Calculations on cubic Ga1 Sb1 (space group #216) with HSE06 yield a calculated band gap with spin-orbit coupling of 0.66 eV. When Ga1 Sb1 (F-43m) is measured, the band gap is 0.68 eV (zinc-blende, direct). Calculations on cubic Ge1 Si1 (space group #216) with dielectric-dependent hybrid r2SCAN yield a calculated band gap with spin-orbit coupling of 1.04 eV. When Si0.5Ge0.5 (alloy, amorphous) is measured, the optical gap is 1.45 eV (film, hydrogenated a-Si,Ge:H, about 50 at.% Ge, glow discharge, Tauc plot). Calculations on orthorhombic La1 O3 Sc1 (space group #62) with dielectric-dependent hybrid r2SCAN yield a calculated band gap with spin-orbit coupling of 6.67 eV. Experiment gives it a band gap of 6.0 eV (onset of optical conductivity). With HSE06, we obtain for tetragonal As2 Cd1 Sn1 (space group #122) a calculated band gap with spin-orbit coupling of 0.19 eV. When it is measured, the band gap is 0.26 eV (chalcopyrite, 298 K). With dielectric-dependent hybrid r2SCAN, we obtain for cubic Cd1 Te1 (space group #216) a calculated band gap with spin-orbit coupling of 1.64 eV. When it is measured, the band gap is 1.44 eV (β, 300 K). With dielectric-dependent hybrid r2SCAN, we obtain for tetragonal Ge1 Si3 (space group #115) a calculated band gap with spin-orbit coupling of 0.83 eV.